DFT results

PBE+D3 run on 8H-silicon carbide finished: calculated max. energy gap near E_F = 1.782 eV, calculated energy separation between the highest filled and lowest empty states = 1.782 eV; vs observed: band gap 2.86 eV (8H, indirect, exciton gap)
PW91 run on c-indium oxide, tin incorporated on the indium sublattice (site 2 of 2), 1 of 16 replaced finished: calculated max. energy gap near E_F = 0.786 eV, calculated energy separation between the highest filled and lowest empty states = 0.000 eV; vs observed: undoped In2O3 (bixbyite, Ia-3): optical gap 3.71 eV
PBE+D3(BJ) run on MgSiO3 in R3c, neutral Si vacancy, 40-atom cell finished: calculated max. energy gap near E_F = 5.337 eV, calculated energy separation between the highest filled and lowest empty states = 0.000 eV; vs observed: undoped MgSiO3 (enstatite, Pbca): band gap 8.8 eV (300 K, normal-incidence specular reflectance)
mBJ run on YSc2N3 in I4/mmm, No. 139, oxygen incorporated on the nitrogen sublattice (next to 5 Sc and 1 Y), 1 of 15 replaced finished: calculated max. energy gap near E_F = 1.008 eV, calculated energy separation between the highest filled and lowest empty states = 0.000 eV
HSE06 run on Sc3InN4 in Pmmm, Ga substituting for In, 1 in 4 finished: calculated max. energy gap near E_F = 1.749 eV, calculated energy separation between the highest filled and lowest empty states = 1.749 eV
r2SCAN run on InGa4AlP6 in P3m1, No. 156, neutral gallium monovacancy (site 2 of 4), 36-site supercell finished: calculated max. energy gap near E_F = 1.153 eV, calculated energy separation between the highest filled and lowest empty states = 0.000 eV
HSEsol run on InGaPAs in P3m1, No. 156, neutral gallium antisite on the indium site, 36-site supercell finished: calculated max. energy gap near E_F = 0.757 eV, calculated energy separation between the highest filled and lowest empty states = 0.757 eV
r2SCAN run on BaMgF2Cl2 in Cm, No. 8, selenium incorporated on the chlorine sublattice (site 2 of 4), 1 of 8 replaced finished: calculated max. energy gap near E_F = 3.451 eV, calculated energy separation between the highest filled and lowest empty states = 1.060 eV
PBEsol run on ScPb2TaO6 in Amm2, No. 38, neutral oxygen monovacancy (next to 2 Sc), 30-site supercell finished: calculated max. energy gap near E_F = 1.554 eV, calculated energy separation between the highest filled and lowest empty states = 0.939 eV
r2SCAN0 run on ScCu2GaO4 in P-3m1, No. 164, mercury incorporated on the gallium sublattice, 1 of 4 replaced finished: calculated max. energy gap near E_F = 2.213 eV, calculated energy separation between the highest filled and lowest empty states = 0.000 eV, net magnetic moment of the simulation cell (spin only) = 1 μB, maximum local spin moment = 0.127 μB
r2SCAN run on HfVO4 in P21, No. 4, neutral oxygen monovacancy (site 4 of 4), 24-site supercell finished: calculated max. energy gap near E_F = 1.264 eV, calculated energy separation between the highest filled and lowest empty states = 0.290 eV
PBEsol run on CdZnSSe in P3m1, No. 156, aluminum incorporated on the zinc sublattice (site 3 of 3), 1 of 9 replaced finished: calculated max. energy gap near E_F = 0.293 eV, calculated energy separation between the highest filled and lowest empty states = 0.000 eV; vs observed: Cd0.5Zn0.5S0.5Se0.5 (wurtzite, P63mc): band gap 2.45 eV (film, 300 K, optical transmission)
PBE0@PBE run on Bi3AlO6 in R3, No. 146 finished: calculated max. energy gap near E_F = 4.149 eV, calculated energy separation between the highest filled and lowest empty states = 4.149 eV
PBEsol run on ScGe2NbO8 in I-4, No. 82, neutral niobium antisite on the germanium site (site 1 of 2), 24-site supercell (remark: doubtful) finished: calculated max. energy gap near E_F = 2.779 eV
PBEsol run on Pb2MgSeTe2 in P3m1, No. 156, neutral selenium antisite on the lead site (next to 3 Se and 3 Te), 24-site supercell finished: calculated max. energy gap near E_F = 0.314 eV, calculated energy separation between the highest filled and lowest empty states = 0.314 eV
LDA run on Sb2S3 in R-3m, I substituting for S (3-fold site), 1 in 21 finished: calculated max. energy gap near E_F = 0.278 eV, calculated energy separation between the highest filled and lowest empty states = 0.000 eV; vs observed: undoped Sb2S3 (orthorhombic stibnite, Pnma): band gap 1.7 eV (single crystal, optical absorption)